Simulation summary

SrBe2N2 (I4/mcm) / PET-OMAD-S (machine-learned potential) / lowest zone-center optical phonon frequency (negative if imaginary): 124.9 1/cm
tetragonal Ba5Sb2OSe (P4/mmm, no. 123) / DFT-PBEsol / electron effective mass m*: 0.19 m₀
orthorhombic ZnMg2O3 (Immm, no. 71), P = 2 GPa / rigid-ion Morse (force field) / atomic volume: 9.3 A^3/atom
rhombohedral B4P2AsSb (R3m, no. 160) / PET-MAD-S 1.6 (machine-learned potential) / bulk modulus: 142 GPa
MgTiSe3 (R-3) / DFT-HSE06 / computed minimum direct band gap: 1.495 eV
monoclinic Al2GaInSb3As (Cm, no. 8) / DFT-PBEsol / bulk modulus: 54 GPa
tetragonal LiRhCa2N (P4/mmm, no. 123) / PET-OMat-S (machine-learned potential) / bulk modulus: 61 GPa
cubic RuTa3 (Fm-3m, no. 225) / PET-OMAD-S (machine-learned potential) / bulk modulus: 222 GPa
cubic MoSi (Pm-3m, no. 221) / DFT-r2SCAN / electronic density of states near the Fermi level (within about 0.2 eV): 1.082 states/eV per atom / mean carrier speed at the Fermi energy: 4.767 10⁵ m/s
monoclinic WMgSe4 (C2/c, no. 15) / DFT-r2SCAN / computed VBM–CBM gap: 0.29 eV
tetragonal Zn2CdBe2Te5 (I-4m2, no. 119) / DFT-PBEsol / atomic volume: 26.6 A^3/atom
C16 CuAl2 / DFT-HSE06 / atomic volume: 14.8 A^3/atom [observed: volume = 14.96 Å³/atom (diffraction)]
As5P3 (P3m1) / rVV10 (remark: without LO-TO splitting) / highest Γ-point phonon frequency: 374 1/cm
hexagonal CuCeGe (P63/mmc, no. 194), under biaxial strain of +1.6% in the (0001) plane / DFT-PBEsol / degree of spin polarisation around EF: 74.50 % / largest local spin magnetic moment μ_spin: 0.685 μB / strain energy: 3.201 meV atom⁻¹ / mean in-plane stress σ∥ (positive = tensile): 1.835 GPa [observed: unstrained CuCeGe (P63/mmc): ordered moment = 1.11 μB (for Ce, 1.5 K, neutron powder diffraction)]
monoclinic SnZnCu2SeTe3 (Cm, no. 8), under biaxial strain of +3% in the (001) plane / HSEsol (remark: doubtful) / computed minimum direct band gap: 0.415 eV
Ga5N2As3 (Imm2) / PET-MAD-S 1.6 (machine-learned potential) / ΔEf: -0.30 eV/atom